Simulation summary

[PET-OMat-S (machine-learned potential)] GdHfN2 (R-3m): single-crystal elastic constant C44 = 151.7 GPa, polycrystalline Poisson's ratio ν (Hill average) = 0.208, longitudinal acoustic velocity (polycrystalline average) = 5.727 km/s, isotropic aggregate V_S = 3.477 km/s, Θ_D (elastic) = 484.0 K
[DFT-PBEsol] MnCo2Ga3 (P4/mmm), under 12 GPa: volumetric strain = -5.753 %
[DFT-PBEsol] LuCo2As2 (I4/mmm): density = 9.853 g/cm^3, mean NN distance = 2.436 Å, cell parameter a = 3.911 Å, lattice parameter c = 9.753 Å, mean Lu-site bond distance (CN = 16) = 3.081 Å
[rev-vdW-DF2] Tl2SnF2Cl4 (C2/m): hole effective mass m_h* harmonically averaged over directions = 0.793 m_0
[MACE-MPA-0 (machine-learned potential)] MoNi3 (R-3m): bulk modulus B = 204 GPa
[DFT-HSE06] ZrNbSe3Te (Pm), biaxially strained by -1.5% in the (001) plane: DOS near E_F (about ±0.4 eV) = 0.390 states/eV per atom
[HSE06+D3] Kr (Fm-3m): absorption edge at α = 10 μm⁻¹ = 9.207 eV, R(589 nm) = 2.238 %, index of refraction at 589 nm = 1.352, extinction coefficient at 589 nm = 0.000, index of refraction at 193 nm = 1.429, extinction coefficient at 193 nm = 0.000; vs measured: Kr (solid, Fm-3m): refractive index = 1.367 (at 589 nm, 67 K)
[SOGGA] TiPdAu (I4mm): atomic volume = 15.4 Å³ per atom
[DD-r2SCANH] 4H-tin(IV) sulfide (P63mc), under uniaxial strain of +1% in the [11-20] direction: calculated lowest direct bandgap = 2.781 eV, median optical transition energy E_med = 6.856 eV; vs measured: unstrained SnS2 (CdI2 type, P-3m1): smallest direct gap = 2.88 eV (single crystal, forbidden direct transitions, optical absorption)
[PBEsol0] SnGeO3 (R-3): calculated E_g = 3.37 eV
[DFT-r2SCAN] SrAg2SnSe4 (I-42m): atomic volume = 27.1 Å³ per atom
[DFT-r2SCAN] Y3La3Ta2O14 (C2): calculated lowest direct bandgap = 4.318 eV
[HISS] USbAsO6, sheet: calculated E_g = 4.64 eV
[PET-OMat-S (machine-learned potential)] PbBe3S3Se (Pmm2): atomic volume = 19.1 Å³ per atom
[mBEEF] MnPd11 (Immm), ferromagnetic order: total magnetic moment per atom = 0.69 μB/atom
[TPSS] Mo2V2C3 (R3m), under 16 GPa: calculated E_g = 0.00 eV
[r2SCAN+D3(BJ)] C3H5N3O8 (Cmc21), -1% biaxial strain in the (001) plane: E_strained − E_unstrained = 0.237 meV/atom, average of the two in-plane principal stresses (tension taken as positive) = -0.395 GPa
[BEEF-vdW] Y2Co3NiSi4 (C222) (remark: doubtful: it includes the strain energy of another functional's geometry): E_form = -0.78 eV atom⁻¹
[DFT-PBEsol] CuInSn (P4mm), under 2 GPa: DOS near E_F (about ±0.2 eV) = 0.403 states/eV per atom
[DFT-PBEsol] WGeO4 (Pnna), biaxially strained by +1% in the (001) plane: electron band mass = 1.88 m_0
[MACE-MPA-0 (machine-learned potential)] KPtO6I (P312): atomic volume = 16.2 Å³ per atom
[DFT-PBEsol] beta-bismuth(III) oxide: absorption edge at α = 10 μm⁻¹ = 2.786 eV, R(589 nm) = 24.91 %, index of refraction at 589 nm = 2.988, extinction coefficient at 589 nm = 0.106, index of refraction at 193 nm = 1.953, extinction coefficient at 193 nm = 1.856; vs measured: Bi2O3 (cubic): refractive index = 2.42 (at 589 nm)
[SevenNet-l3i5 (machine-learned potential)] MgZn5Se4Te2 (P31m): Voigt–Reuss–Hill shear modulus = 17.96 GPa, polycrystalline Young's modulus (Hill) = 48.08 GPa, single-crystal elastic constant C11 = 73.69 GPa, single-crystal elastic constant C12 = 40.56 GPa, single-crystal elastic constant C13 = 30.99 GPa, single-crystal elastic constant C33 = 94.60 GPa
[DFT-r2SCAN] CuHgScTe3 (Cm) (remark: doubtful): hole effective mass m_h* harmonically averaged over directions = 0.420 m_0
[DFT-r2SCAN] Ca3HfTiO7 (I4mm), under 4 GPa: volumetric strain = -2.386 %
[DFT-PBEsol] germanium diselenide (GeSe2) (I-42d): calculated E_g = 1.33 eV; vs measured: GeSe2 (amorphous): optical gap = 2.1 eV (298 K)
[Vashishta (force field)] β-quartz silicon dioxide, under uniaxial strain of +2.4% in the [0001] direction: E_strained − E_unstrained = 1.363 meV/atom, stress along the uniaxial loading direction (positive for tension) = 1.285 GPa
[DFT-r2SCAN] Cu2CdS4 (I41/a): atomic volume = 18.2 Å³ per atom
[DSH] CBr2Se4 (Pna21), under uniaxial strain of +1.5% in the [010] direction: calculated lowest direct bandgap = 3.157 eV
[DFT-PBEsol] LaP (Pm-3m): atomic volume = 23.1 Å³ per atom; vs measured: LaP (Fm-3m): volume = 27.34 Å³/atom (diffraction)
[DFT-PBEsol] LiTiPb2O6 (R3), +3% uniaxial strain along [1-100]: DOS near E_F (about ±0.2 eV) = 0.282 states/eV per atom, E_strained − E_unstrained = 4.463 meV/atom, stress along the uniaxial loading direction (positive for tension) = 3.957 GPa
[DFT-PBEsol] Mg3RuPd2Si3 (P-62m): atomic volume = 15.0 Å³ per atom